With DFT (LDA), we obtain for A15 Nb3Ir a D(E) averaged from about 0.4 eV below to about 0.4 eV above E_F of 0.744 states/eV per atom. Calculations on wurtzite GaN (P63mc) with HSE06@PBE yield a calculated band gap of 2.92 eV. Experiment gives it a band gap of 3.4 eV (hexagonal). With mBJ, we obtain for Li3PS4 (lithium orthothiophosphate) (I-42m) (remark: doubtful) a hole eff. mass (directional harmonic avg.) of 1.797 mₑ. With LDA+U, we obtain for a two-dimensional structure of CoO2 (cobalt dioxide) a magnetization M of 0.33 μ_B/atom. Calculations on Mn2Ni2SeSTe2 (P3m1) ((1+1) SL) with SevenNet-l3i5 (machine-learned potential) (remark: doubtful: it relaxed to a cell whose proportions differ from the given one's by over 8%) yield a mean atomic volume of 17.9 Å3/atom. With BLYP, we obtain for CrFeN2 (P3m1) (remark: doubtful: it includes the strain energy of another functional's geometry) a formation energy from the elements of -0.41 eV atom⁻¹. Calculations on a two-dimensional structure of WS2 (tungsten disulphide) (bilayer, 0° twist, S atop S) with PBE+D3(BJ) yield an electron affinity χ of 3.82 eV. With DFT-PBEsol, we obtain for NaCl-type barium selenide a mean atomic volume of 35.5 Å3/atom. Experimentally, it has a volume of 35.94 Å³/atom (diffraction). With SCAN, we obtain for AuNiPdGe (P3m1) (remark: doubtful: it includes the strain energy of another functional's geometry) a formation energy from the elements of 0.05 eV atom⁻¹. Calculations on AlInGa2Sb4 (P-4m2) (1 + 1 superlattice) with PET-OMat-S (machine-learned potential) yield a formation energy from the elements of -0.12 eV atom⁻¹. With DFT-PBE, we obtain for Sc2AlGaN4 (P4/mmm) ((3+3) SL) a mean atomic volume of 10.5 Å3/atom. With DFT-PBEsol, we obtain for Mn2Al2SiGe (P4/nmm) ((2+2) SL) a magnetization M of 0.55 μ_B/atom. Calculations on Zr2GeSiO8 (I-4) with rSCAN (remark: doubtful) yield an electron effective mass of 2.17 mₑ. With DFT (LDA), we obtain for a sheet of GeBiSbS4 (two layers, turned 180°, S over a deeper S) (remark: doubtful) a workfunction of 6.30 eV. Calculations on a two-dimensional structure of LaLuGeI2 (bilayer, 0° twist, I atop I) with PBEsol+D3(BJ) (remark: doubtful: the gap is so narrow that the bands may be crossed or inverted) yield a calculated E_g (direct) of 0.287 eV. Calculations on La3Lu (Imm2) with DFT-PBEsol yield a formation energy from the elements of 0.05 eV atom⁻¹. Calculations on ZnPbHg2S2Te2 (P3m1) ((2+2) SL) with DFT (r2SCAN) yield a formation energy from the elements of -0.30 eV atom⁻¹. Calculations on Zr2Br3Cl3 (P-62m) with PBE+D3(BJ) yield a formation energy from the elements of -1.76 eV atom⁻¹. With optB88-vdW, we obtain for ScVSi2 (Pmn21) a calculated band gap of 0.00 eV. With MACE-MPA-0 (machine-learned potential), we obtain for MgCd3Se2S2 (P-42m) (2 + 2 superlattice) a Voigt–Reuss–Hill shear modulus of 14.63 GPa and a VRH-averaged elastic modulus E of 39.63 GPa. With DFT (r2SCAN), we obtain for Pt2Ni2GeSi3 (Pm) a calculated band gap of 0.00 eV. With DFT (LDA), we obtain for SiGeN2O (Cm) ((1+1) SL) an electron effective mass of 0.47 mₑ. Calculations on a sheet of PbHgTe2 (two layers, parallel, Te over Hg) with r2SCAN+rVV10 (remark: doubtful) yield an electron affinity χ of 4.76 eV. With WC, we obtain for fcc nickel a magnetization M of 0.62 μ_B/atom. In experiments on it, the saturation moment per atom is 0.6 μB (bulk value).